How well do first-principles methods describe C6H6BrCdNO3 (P-1)?

Volume
- calculated, r²SCAN+rVV10: 11.79 Å³/atom
- experiment: 12.29 Å³/atom (296 K, diffraction)